DFT results

DFT (LDA) predicts that Cu<sub>3</sub>Li [No. 139] has a DOS within ~0.2 eV of E<sub>F</sub> of 0.300 states/eV per atom and a Fermi velocity averaged over the Fermi surface of 8.948 10⁵ m/s. DFT-PBE predicts that Al<sub>4</sub>C<sub>4</sub>Ti [No. 164] has a cell parameter a of 3.300 angstrom, a lattice constant c of 21.62 angstrom, a mass density of 3.321 g cm⁻³ and an average nearest-neighbor distance of 2.020 angstrom. WC predicts that Bi<sub>2</sub>LuO<sub>6</sub>Y [No. 156] has an atomic volume of 14 Å³ per atom. PBE+D3(BJ) predicts that ordered Hf<sub>0.5</sub>Ti<sub>0.5</sub>S<sub>0.5</sub>Se<sub>1.5</sub> [No. 156] has a mass density of 6.305 g cm⁻³, an average nearest-neighbor distance of 2.576 angstrom, a cell parameter a of 3.578 angstrom, a lattice constant c of 23.54 angstrom and an average of the 6 shortest interatomic distances from the Ti site of 2.562 angstrom. DFT-PBE predicts that FeNi<sub>3</sub> [No. 65] has a DOS within ~0.2 eV of E<sub>F</sub> of 1.023 states/eV per atom, a Fermi velocity averaged over the Fermi surface of 2.840 10⁵ m/s, a spin polarisation of the electronic states near the Fermi level of -68.54 % and a largest single-site spin moment (m<sub>max</sub>) of 2.677 Bohr magnetons. In experiments on FeNi3 (Cu3Au type, Pm-3m), the ordered moment is 2.99 μB (for Fe, ordered state). DFT-r2SCAN gives B2 TiRu [Pm-3m] a ΔE<sub>f</sub> of -0.8 eV per atom. As measured, it has a formation enthalpy of -154 kJ/mol (by calorimetry). DFT-r2SCAN predicts that GaBN2 [P3m1] has a mass density of 5.219 g cm⁻³, an average nearest-neighbor distance of 1.653 angstrom, a cell parameter a of 2.887 angstrom, a lattice constant c of 4.786 angstrom and an average of the 4 shortest interatomic distances from the B site of 1.688 angstrom. DFT-PBEsol gives ordered GaSb<sub>0.5</sub>As<sub>0.5</sub> [No. 156] a lowest optical-branch frequency at the BZ center (negative for an imaginary mode) of 40.34 1/cm.